Calculations on O4TiZr (C2/m, No. 12) ((001) in-plane biaxial strain of -1%) with GGA-PBE yield a volume of 13.0 Å³ per atom.

Calculations on BrCl5Cs2Tl2 (I4mm, No. 107) (-1.2% strain applied along the [100] axis) with GGA-PBEsol yield an energy relative to the unstrained cell of 0.236 meV/atom and a uniaxial stress, positive in tension of -0.164 GPa.

Measurements on unstrained CaF2 (fluorite, Fm-3m) find a highest zone-centre phonon of 323 cm⁻¹ (single crystal, 300 K, Raman spectroscopy). With GGA-PBE, we obtain for CaF2 (Fm-3m, No. 225) ((001) plane strained biaxially by +2%, remaining dimensions unchanged) (remark: without LO-TO splitting) a highest zone-center phonon of 301 cm⁻¹.

In experiments on PtTi (Pm-3m), the volume is 16.26 Å³/atom (diffraction). With GGA-PBE, we obtain for B2 PtTi a volume of 16.1 Å³ per atom.

Calculations on Ag2CuSn (Pmm2, No. 25) ((001) in-plane biaxial strain of +1%) with GGA-PBE yield a volume of 18.1 Å³ per atom.

With rev-vdW-DF2, we obtain for HgPbSSe (P4/mmm, No. 123) a density of states within about 0.2 eV of the Fermi level of 0.304 states/eV per atom and a mean Fermi velocity of 5.760 10⁵ m/s.

Calculations on SSeTlYb (R3m, No. 160) with GGA-PBE (remark: doubtful) yield a density of states within about 0.2 eV of the Fermi level of 0.648 states/eV per atom and a mean Fermi velocity of 2.730 10⁵ m/s.

Calculations on niccolite (AsNi) ((0001) in-plane biaxial strain of -0.8%) with SevenNet-0 (machine-learned potential) yield an energy relative to the unstrained cell of 1.118 meV/atom and a mean in-plane stress, positive in tension of -1.548 GPa.

Experiment gives unstrained O2Ti (P42/mnm) a volume of 10.38 Å³/atom (diffraction). With GFN1-xTB (tight binding), we obtain for rutile O2Ti (+1.2% strain applied along the [001] axis) a volume of 9.3 Å³ per atom.

Calculations on a 2D sheet of PtTe2 with PET-OMat-S (machine-learned potential) yield a mean in-plane Young's modulus of the sheet of 52.93 N/m.

Calculations on TaNb2TiCo8 (P3m1) (+1.5% uniaxial strain along [0001]) with r²SCAN (remark: doubtful) yield a magnetic moment of 0.94 μB per atom.

Calculations on Ta3Al3C5 (P63/mmc) with PW91 yield a density of states within about 0.4 eV of the Fermi level of 0.261 states/eV per atom.

Calculations on K6Ni2O5 (C2/m, No. 12) with r²SCAN yield a largest spin moment on one atom of 1.390 μB.

In the lab, unstrained ThSi (Pnma) shows a volume of 24.08 Å³/atom (diffraction). Calculations on ThSi (P63/mmc) (-3% uniaxial strain along [0001]) with r²SCAN yield a volume of 33.2 Å³ per atom.

Calculations on CuGaSb2Se5 (P3m1, No. 156) with PW91 (remark: doubtful: it includes the strain energy of another functional's geometry) yield a formation energy of -0.24 eV per atom.

With r2SCAN0, we obtain for GdNaO2 (I41/amd, No. 141) ((001) in-plane biaxial strain of +2%) a largest spin moment on one atom of 6.907 μB.

With GGA-PBE, we obtain for CsCl-type NbRu a formation energy of -0.17 eV per atom.

With r²SCAN, we obtain for a sheet of Tl2O an ionization energy of 5.01 eV.

Calculations on CGeSi14 (P-42m) with GGA-PBEsol yield a formation energy of 0.08 eV per atom.

Calculations on a 2D sheet of Cl2Co (uniaxial strain of +4% parallel to the shortest primitive vector) with WC yield an electron affinity of 6.10 eV.

Calculations on Sb2Te3Y4 (P-43m, No. 215) (external pressure of 4 GPa) with GGA-PBE yield a volume of 36.1 Å³ per atom.

With LDA (VWN), we obtain for H3MnNa (Pm-3m, No. 221) ((111) in-plane biaxial strain of +1.5%) (remark: not the ground state) a magnetic moment of 0.00 μB per atom.

With PET-OMat-S (machine-learned potential), we obtain for InN ((0001) plane strained biaxially by +2.4%, remaining dimensions unchanged) a lowest optical phonon at the zone centre (negative if imaginary) of 92.43 cm⁻¹.

With GGA-PBE, we obtain for a 2D sheet of FeO4Rh a magnetic moment of 0.39 μB per atom.